Calculated properties

Crystal	Space group	Functional	Remark	Result	measured
B5AlP4As2	Cm, no. 8	GFN1-xTB (tight binding)	-	shear modulus (Hill average) 92.99 GPa; Young's modulus (Hill average) 226.5 GPa; Poisson's ratio (Hill average) 0.218; Vickers hardness (empirical estimate) 14.04 GPa; longitudinal speed of sound in a polycrystal 8.494 km/s; transverse speed of sound in a polycrystal 5.101 km/s	-
ordered GaSb0.25As0.75	P-43m, no. 215	PET-OMat-S (machine-learned potential)	-	shear modulus (Hill average) 35.14 GPa; Young's modulus (Hill average) 86.67 GPa; elastic constant C11 87.31 GPa; elastic constant C12 37.55 GPa; elastic constant C44 44.29 GPa; Poisson's ratio (Hill average) 0.233	-
W7Co	Im-3m	PET-OMat-S (machine-learned potential)	-	shear modulus (Hill average) 121.9 GPa; Young's modulus (Hill average) 318.5 GPa; elastic constant C11 399.6 GPa; elastic constant C12 211.4 GPa; elastic constant C44 144.9 GPa; Poisson's ratio (Hill average) 0.306	-
BaGaBO3F2	P-62c, no. 190	DFT-PBEsol	-	shear modulus (Hill average) 39.97 GPa; Young's modulus (Hill average) 101.8 GPa; elastic constant C11 161.3 GPa; elastic constant C12 77.26 GPa; elastic constant C13 39.51 GPa	-
Hf2ZrNiSi4	Pm	PET-OMat-S (machine-learned potential)	-	shear modulus (Hill average) 53.13 GPa; Young's modulus (Hill average) 139.8 GPa; Poisson's ratio (Hill average) 0.316; longitudinal speed of sound in a polycrystal 5.003 km/s; transverse speed of sound in a polycrystal 2.596 km/s; elastic Debye temperature 341.1 K	-
wurtzite MgO	P63mc	DFT-PBEsol	-	shear modulus (Hill average) 41.08 GPa; Young's modulus (Hill average) 110.0 GPa; elastic constant C11 195.3 GPa; elastic constant C12 104.2 GPa; elastic constant C13 99.89 GPa	MgO (Fm-3m): Young's modulus = 310 GPa (ceramic, 298 K); MgO (periclase, Fm-3m): shear modulus = 131 GPa (298 K, VRH aggregate from single-crystal moduli)
FeMnCuNi	Pmmm, no. 47	MACE-MPA-0 (machine-learned potential)	not the ground state	shear modulus (Hill average) 76.55 GPa; Young's modulus (Hill average) 196.4 GPa; Poisson's ratio (Hill average) 0.283; longitudinal speed of sound in a polycrystal 5.612 km/s; transverse speed of sound in a polycrystal 3.087 km/s; elastic Debye temperature 446.9 K	-
KInSn	F-43m, no. 216	DFT-PBE	-	shear modulus (Hill average) 11.90 GPa; Young's modulus (Hill average) 30.21 GPa; elastic constant C11 45.19 GPa; elastic constant C12 10.21 GPa; elastic constant C44 9.15 GPa; Poisson's ratio (Hill average) 0.270	-
Li2RbBiI6	Fm-3m, no. 225	SevenNet-0 (machine-learned potential)	-	shear modulus (Hill average) 5.67 GPa; Young's modulus (Hill average) 15.64 GPa; elastic constant C11 40.23 GPa; elastic constant C12 11.94 GPa; elastic constant C44 2.74 GPa; Poisson's ratio (Hill average) 0.378	-
zinc-blende gallium nitride	-	PBE+rVV10L	-	shear modulus (Hill average) 102.8 GPa; Young's modulus (Hill average) 258.0 GPa; elastic constant C11 255.9 GPa; elastic constant C12 135.7 GPa; elastic constant C44 147.1 GPa	C11 = 285 GPa (4.7 K, picosecond acoustics); GaN (F-43m): Young's modulus = 293 GPa (film, Berkovich nanoindentation), C12 = 149 GPa (film, 515 nm, 295 K, surface Brillouin scattering), C44 = 157.7 GPa (film, 515 nm, 295 K, surface Brillouin scattering); GaN (P63mc): shear modulus = 123 GPa (isotropic average of measured elastic constants)
LiAg2AsO4	I-42m, no. 121	SevenNet-l3i5 (machine-learned potential)	-	shear modulus (Hill average) 10.52 GPa; Young's modulus (Hill average) 29.91 GPa; elastic constant C11 92.83 GPa; elastic constant C12 80.98 GPa; elastic constant C13 30.27 GPa; elastic constant C33 109.6 GPa	-
GaIn2B3Sb6	P3m1, no. 156	PET-MAD-S 1.6 (machine-learned potential)	-	shear modulus (Hill average) 30.63 GPa; Young's modulus (Hill average) 78.36 GPa; elastic constant C11 90.17 GPa; elastic constant C12 29.62 GPa; elastic constant C13 41.69 GPa; elastic constant C33 144.7 GPa	-